{"formula": "Ag₂LiZn", "sg": "Fm-3m, No. 225", "xc": "SevenNet-0 (machine-learned potential)", "volume per atom [Å³/atom]": 16.0}
{"formula": "Mg₃O₅Zn₂", "sg": "C2/m, No. 12", "xc": "DFT-PBE", "volume per atom [Å³/atom]": 9.8}
{"formula": "carbon (C)", "sg": "R-3m, No. 166", "xc": "rVV10", "volume per atom [Å³/atom]": 9.1, "measured": "C (Fd-3m): volume 5.67 Å³/atom (323 K, diffraction)"}
{"formula": "zinc-blende SiGe", "sg": "F-43m", "xc": "PET-OMAD-S (machine-learned potential)", "volume per atom [Å³/atom]": 21.2}
{"formula": "CdHgS₂", "sg": "Pmn2₁, No. 31", "xc": "DFT (r2SCAN)", "volume per atom [Å³/atom]": 25.8}
{"formula": "CNNaO", "sg": "Cm, No. 8", "xc": "DFT (r2SCAN)", "volume per atom [Å³/atom]": 13.6}
{"formula": "Cd₆SeTe₅", "sg": "P31m, No. 157", "xc": "DFT-PBE", "volume per atom [Å³/atom]": 35.1}
{"formula": "AlIn₃N₄", "sg": "P-43m, No. 215", "xc": "MACE-MPA-0 (machine-learned potential)", "volume per atom [Å³/atom]": 14.5}
{"formula": "AuPd", "sg": "R-3m, No. 166", "xc": "PET-OMAD-S (machine-learned potential)", "volume per atom [Å³/atom]": 15.7}
{"formula": "scandium aluminate (ScAlO₃)", "sg": "R3c, No. 161", "xc": "DFT-PBEsol", "volume per atom [Å³/atom]": 9.8, "measured": "ScAlO3 (Pnma): volume 9.30 Å³/atom (diffraction)"}
{"formula": "Heusler MnNi₂Sn", "xc": "MACE-MPA-0 (machine-learned potential)", "volume per atom [Å³/atom]": 14.0, "measured": "volume 13.85 Å³/atom (diffraction)"}
{"formula": "BiSb3Se2S4", "sg": "Cm", "xc": "PBE+D4", "volume per atom [Å³/atom]": 25.0}
{"formula": "AlAsIn₃P₂Sb", "sg": "Cm, No. 8", "xc": "PET-OMAD-S (machine-learned potential)", "volume per atom [Å³/atom]": 26.8}
{"formula": "AlFeMo", "sg": "I4mm, No. 107", "xc": "MACE-MPA-0 (machine-learned potential)", "volume per atom [Å³/atom]": 13.2}
{"formula": "CSi4", "sg": "C2/m", "xc": "DFT (r2SCAN)", "volume per atom [Å³/atom]": 15.8}
{"formula": "Co₃GaNbTa", "sg": "P-6m2, No. 187", "xc": "MACE-MPA-0 (machine-learned potential)", "volume per atom [Å³/atom]": 13.2}
{"formula": "BiGe₄Sb₃Te₁₀", "sg": "Pm, No. 6", "xc": "MACE-MPA-0 (machine-learned potential)", "volume per atom [Å³/atom]": 32.8}
{"formula": "Al₃As₄Ga₂Sb", "sg": "R3m, No. 160", "xc": "PET-OMat-S (machine-learned potential)", "volume per atom [Å³/atom]": 24.8}
{"formula": "moganite (SiO2)", "sg": "C2/c", "xc": "MACE-MPA-0 (machine-learned potential)", "volume per atom [Å³/atom]": 13.8, "measured": "volume 12.67 Å³/atom (298 K, diffraction)"}
{"formula": "SnPbSi2Ge4", "sg": "Cm", "xc": "DFT-PBE", "volume per atom [Å³/atom]": 26.3}
{"formula": "MgCdHg3S5", "sg": "Imm2", "xc": "DFT-PBEsol", "volume per atom [Å³/atom]": 24.6}
{"formula": "Si2CGe", "sg": "R3m", "xc": "MACE-MPA-0 (machine-learned potential)", "volume per atom [Å³/atom]": 14.8}
{"formula": "yttrium tantalate (YTaO₄)", "sg": "P2₁/c, No. 14", "xc": "DFT-PBE", "volume per atom [Å³/atom]": 13.4, "measured": "YTaO4 (P2/c): volume 12.25 Å³/atom (diffraction)"}
{"formula": "K₂NaNb₃S₉", "sg": "P3m1, No. 156", "xc": "DFT-PBE", "volume per atom [Å³/atom]": 24.0}
{"formula": "LaPb₂Zn₃", "sg": "P6/mmm, No. 191", "xc": "DFT-PBEsol", "volume per atom [Å³/atom]": 23.4}
{"formula": "gallium phosphide (GaP)", "xc": "DFT-PBE", "volume per atom [Å³/atom]": 20.8, "measured": "volume 20.24 Å³/atom (diffraction)"}
{"formula": "MoW", "sg": "Cmmm, No. 65", "xc": "DFT-PBE", "volume per atom [Å³/atom]": 16.0}
{"formula": "Cd3Hg3Be5ZnS12", "sg": "P31m", "xc": "DFT (r2SCAN)", "volume per atom [Å³/atom]": 20.1}
{"formula": "ScGaN2", "sg": "R-3m", "xc": "DFT-PBEsol", "volume per atom [Å³/atom]": 10.3}
{"formula": "LiNa₃Nb₄O₁₂", "sg": "C2, No. 5", "xc": "DFT-PBEsol", "volume per atom [Å³/atom]": 13.5}
{"formula": "NaLiS2", "sg": "P3m1", "xc": "revPBE", "volume per atom [Å³/atom]": 21.0}
{"formula": "Cu₃Ni", "sg": "Pm-3m, No. 221", "xc": "DFT-PBE", "volume per atom [Å³/atom]": 11.6}